Experimentally, unstrained GeO2 (P3221) has a volume of 13.53 Å³/atom (diffraction).
Task: estimate the DFT-HSE06 result for α-quartz GeO2 in P3121, No. 152 (-1.5% equibiaxial strain in (0001)).
Answer: average volume per atom 13.7 Å³ per atom

Task: estimate the DFT-PBEsol result for tantalum cobalt silicide (Ta4CoSi) in I422, No. 97 (uniaxial strain ε = -0.8% along [110]).
Answer: average volume per atom 15.4 Å³ per atom

Task: estimate the revTPSS result for Li2N3Br in P4/mbm.
Answer: average volume per atom 14.7 Å³ per atom

Q: What does DFT-PBEsol give for chalcopyrite ZnGeSb2 (-3% equibiaxial strain in (001))?
A: The average volume per atom is 27.2 Å³ per atom.

Task: estimate the DFT-PBEsol result for barium calcium telluride (Ba4CaTe5) in I4/mmm, No. 139.
Answer: average volume per atom 39.9 Å³ per atom

Q: What does r²SCAN+D3(BJ) give for hafnium zirconium sulfide (HfZr3S8) in Pm, No. 6?
A: The average volume per atom is 22.9 Å³ per atom.

Q: What does DFT-r2SCAN give for lanthanum hafnium carbide (LaHfC) in Pmmn, No. 59?
A: The average volume per atom is 22.0 Å³ per atom.

Task: estimate the SevenNet-0 (machine-learned potential) result for the Mn-Ni-Ga compound MnNi3Ga2 in P-3m1, No. 164 (+0.75% equibiaxial strain in (0001)).
Answer: average volume per atom 12.4 Å³ per atom

Q: What does MACE-MPA-0 (machine-learned potential) give for InAu2Sb in Pm?
A: The average volume per atom is 22.7 Å³ per atom.

Task: estimate the PET-OMAD-S (machine-learned potential) result for AgBC4PN3 in R3m.
Answer: average volume per atom 20.2 Å³ per atom

Q: What does r²SCAN+SOC give for InGa2AlN2As2 in Pm, No. 6?
A: The average volume per atom is 17.3 Å³ per atom.

Task: estimate the DFT-r2SCAN result for NbTaB2 in Pmc21.
Answer: average volume per atom 11.3 Å³ per atom